Computed values

GW (G0W0@PBE) gives HfSSe [P3m1] (+2% [11-20] uniaxial strain) a calculated band gap of 1.34 eV. Tersoff (force field) predicts that Si7Ge [P-43m] has a volume of 20.3 Å³ per atom. WC gives Cd5Se2Te3 [Cm] (remark: doubtful: it includes the strain energy of another functional's geometry) a formation energy of -0.40 eV per atom. PBE predicts that magnesium zirconate [Cm] (-3.6% equibiaxial strain in (001)) has a hole mass (harmonic mean over directions) of 1.689 m_e, an energy relative to the unstrained cell of 28.64 meV/atom and a mean in-plane stress, positive in tension of -10.39 GPa. r2SCAN gives BaAu2Se2 [I4/mmm] a volume of 24.8 Å³ per atom. Measurements on unstrained Fe0.25Co0.25Ni0.25Pd0.25 (alloy, Fm-3m) find a saturation moment per atom of 1.458 μB (50 K, isothermal magnetization curve). PBEsol predicts that FeCoPdNi [Pmmm] (-1.5% biaxial strain in the (100) plane) has a net magnetic moment of 1.38 μB per atom. LDA predicts that GeBiSbTe4 [I-4m2] has a lattice constant a of 6.043 Å, a lattice constant c of 11.84 Å, a density of 7.021 g/cm³ and a mean distance to the nearest neighbour of 2.970 Å. PBE+U gives NaCrAsO4 [P-1] a volume of 15.4 Å³ per atom. PBE gives Y2SSe2 [P-6m2] (constrained to the La2SSe2 lattice) a hole mass (harmonic mean over directions) of 0.317 m_e. PET-OMAD-S (machine-learned potential) gives KLaTi2O6 [P4/mmm] (+1% biaxial strain in the (001) plane) an energy relative to the unstrained cell of -0.238 meV/atom and a mean in-plane stress, positive in tension of 3.262 GPa. PBE predicts that BiRhO2S [P4mm] has a density of 7.583 g/cm³, a mean distance to the nearest neighbour of 2.160 Å, a lattice constant a of 3.976 Å, a lattice constant c of 5.208 Å and a mean distance from the Rh site to its 5 nearest neighbours of 2.082 Å. Measurements on unstrained ZrO2 (Pca21) find a volume of 11.28 Å³/atom (diffraction). PBEsol gives zirconium dioxide [Pca2_1] (-2% equibiaxial strain in (001)) a volume of 10.9 Å³ per atom.